Simulation summary

| Crystal | Space group | System | Functional | Remark | Result | lab value |
|---|---|---|---|---|---|---|
| CaCu5-type lanthanum pentanickel | P6/mmm, hexagonal | - | DFT (r2SCAN) | - | volume 14 Å³/atom | volume = 14.46 Å³/atom (diffraction) |
| MgFeGaO<sub>4</sub> | P4<sub>1</sub>22, tetragonal | - | r²SCAN+U | - | volume 10 Å³/atom | - |
| V4O9 | Pnma | - | DFT (r2SCAN) | - | largest atomic moment 0.59 μB; magnetisation 0.16 T; size of the spin polarisation at Fermi level 100 %; lead of parallel spins over the best other order 4 meV per magnetic atom | - |
| Li<sub>2</sub>ZnSiTe<sub>4</sub> | I-4, tetragonal | - | hybrid DFT (HSE06) | - | calculated band gap 2.4 eV | - |
| CsCeMnO<sub>3</sub> | Cmcm, orthorhombic | - | r²SCAN+U | - | volume 20 Å³/atom | - |
| Co<sub>3</sub>PdN | Pm-3m, cubic | - | DFT (r2SCAN) | - | largest atomic moment 1.74 μB; magnetisation 1.21 T; size of the spin polarisation at Fermi level 82 %; lead of parallel spins over the best other order 91 meV per magnetic atom | Co3PdN (Pm-3m): ordered moment = 1.2 μB (film, for Co, magnetometry) |
| Tm<sub>5</sub>RuIn<sub>4</sub> | P4/mmm, tetragonal | - | DFT (r2SCAN) | - | density 9.78 g/cm³; energy above competing phases -1 meV/atom; states at Fermi level 0.43 per eV per atom | - |
| thorium monosilicide | Cmcm, orthorhombic | spin-unpolarized | DFT (r2SCAN) | - | energy of formation -0.7 eV/atom | ThSi (Pnma): formation enthalpy = -126 kJ/mol (298 K) |
| Sc<sub>2</sub>GeTe<sub>4</sub> | C2/m, monoclinic | (100) slab | DFT (r2SCAN) | may be polar | surface energy 0.4 J/m2 | - |
| NiTaO<sub>4</sub> | I4<sub>1</sub>md, tetragonal | - | DFT (r2SCAN) | - | net moment 0.2 μB/atom | - |
| zirconium triselenide | P2<sub>1</sub>/m, monoclinic | - | r²SCAN+rVV10 | - | net moment 0.0 μB/atom | - |
| Ca5Al2 | Ibam | (112) surface | DFT (r2SCAN) | - | work function 3.0 eV | - |